Calculated properties

Q: What does PET-OMAD-S (machine-learned potential) give for AuPd₃Ag₃Sb [No. 47]?
A: The formation energy is -0.2 eV/atom.

Q: What does rVV10 give for Al₂NP [No. 160]?
A: The formation energy is -0.7 eV/atom.

Task: estimate the MACE-MPA-0 (machine-learned potential) result for HfTaC₂ [No. 123].
Answer: formation energy -0.9 eV/atom

Experiment gives NbKO3 (orthorhombic perovskite, Amm2) a formation enthalpy of -2.769 eV/atom (powder, 298 K, oxide melt solution calorimetry with thermochemical cycle).
Q: What does PBE give for rhombohedral perovskite NbKO₃ (remark: doubtful: it includes the strain energy of another functional's geometry)?
A: The formation energy is -2.5 eV/atom.

Q: What does PBE give for Pb₃Si [No. 160]?
A: The formation energy is 0.4 eV/atom.

Task: estimate the LDA result for GaAl5P6 [Pm] (remark: doubtful: it includes the strain energy of another functional's geometry).
Answer: formation energy -0.6 eV/atom

Task: estimate the LDA result for ordered NbS₀.₂₅Se₁.₇₅ [No. 156] (remark: doubtful: it includes the strain energy of another functional's geometry).
Answer: formation energy -0.9 eV/atom

Task: estimate the r2SCAN result for ordered Hf₀.₂₅Zr₀.₇₅O₂ [No. 21].
Answer: formation energy -3.8 eV/atom

Q: What does PBE give for Ti₂HfBa₃O₉ [No. 25]?
A: The formation energy is -3.2 eV/atom.

Task: estimate the LDA result for a nanosheet of ordered SnS₁.₅Se₀.₅ (remark: doubtful: it includes the strain energy of another functional's geometry).
Answer: formation energy -0.4 eV/atom

Task: estimate the PW91 result for Pd₃Co₃Fe₂ [No. 166] (remark: doubtful: it includes the strain energy of another functional's geometry).
Answer: formation energy 0.1 eV/atom

Task: estimate the MACE-MPA-0 (machine-learned potential) result for AlScO₃ [No. 160].
Answer: formation energy -3.4 eV/atom

Task: estimate the PBE+U result for InV₂O₄ [No. 141].
Answer: formation energy -2.2 eV/atom

Task: estimate the TPSS result for ordered Sn₁.₅Ge₀.₅C [No. 156] (remark: doubtful: it includes the strain energy of another functional's geometry).
Answer: formation energy 0.7 eV/atom

Q: What does LAK give for AlFeMnAs [No. 4] (remark: doubtful: it includes the strain energy of another functional's geometry)?
A: The formation energy is 0.1 eV/atom.

Task: estimate the PBEsol result for CuAl3 [C2/m].
Answer: formation energy -0.1 eV/atom

Q: What does vdW-DF-C09 give for Sr2ZrHfO6 [Amm2] (started as Cm) (remark: doubtful: it includes the strain energy of another functional's geometry)?
A: The formation energy is -3.7 eV/atom.

Task: estimate the LAK result for Ni₃IrSi₈ [No. 166] (remark: doubtful: it includes the strain energy of another functional's geometry).
Answer: formation energy -0.3 eV/atom

Q: What does PBE give for Cd2Zn5STe6 [R3m]?
A: The formation energy is -0.5 eV/atom.

Task: estimate the PBEsol result for a nanosheet of GeSSe.
Answer: formation energy -0.2 eV/atom

Task: estimate the PBE result for Ta₂Zn₂O₇ [No. 227].
Answer: formation energy -2.2 eV/atom

Task: estimate the PBEsol result for Ag₆AuPd [No. 123].
Answer: formation energy -0.1 eV/atom

Q: What does SevenNet-0 (machine-learned potential) give for KPCO [R3m]?
A: The formation energy is -0.7 eV/atom.

Q: What does vdW-DF-C09 give for Ti₂Ta₅C₆Si [No. 160] (remark: doubtful: it includes the strain energy of another functional's geometry)?
A: The formation energy is -0.8 eV/atom.